First-principles data

When monoclinic ZrTi2PdNi3P4 [Pm] is calculated with DFT-PBEsol, the mean atomic volume is 13.9 Å³ per atom.
We ran DFT-PBEsol on tetragonal CrFe2Rh [I4/mmm] (remark: doubtful) and found that its mean atomic volume is 11.8 Å³ per atom.
When orthorhombic Mo4Al3SiGe4 [Imm2] is calculated with DFT-PBEsol, the mean atomic volume is 14.6 Å³ per atom.
We ran DFT-PBEsol on tetragonal TaNbCrFe [P4mm] and found that its mean atomic volume is 14.0 Å³ per atom.
When orthorhombic AgIn5 [Cmmm] is calculated with r2SCAN+D3(BJ), the mean atomic volume is 23.7 Å³ per atom.
Experimentally, Cr3NAs (I4/mcm) has a volume of 11.59 Å³/atom (diffraction). When tetragonal Cr3NAs [I4/mcm] is calculated with DFT (r2SCAN), the mean atomic volume is 11.4 Å³ per atom.
We ran DFT-PBEsol on tetragonal HfCrAuSi2 [I-4m2] and found that its mean atomic volume is 15.6 Å³ per atom.
When rhombohedral Zn2SnGeO6 [R3] is calculated with DFT (LDA), the mean atomic volume is 10.2 Å³ per atom.
We ran hybrid DFT (HSE06) on tetragonal NbPd6Sb [P4/mmm] and found that its mean atomic volume is 15.6 Å³ per atom.
When tetragonal CuNi2AlTe4 [I-4] is calculated with PET-OMat-S (machine-learned potential), the mean atomic volume is 25.5 Å³ per atom.
When MnCoGe [P-62m] is calculated with DFT (r2SCAN) (remark: doubtful: it relaxed to a cell whose proportions differ from the given one's by over 8%), the mean atomic volume is 13.1 Å³ per atom.
When tetragonal Ir12SnGe3 [P-42m] is calculated with DFT (r2SCAN), the mean atomic volume is 14.7 Å³ per atom.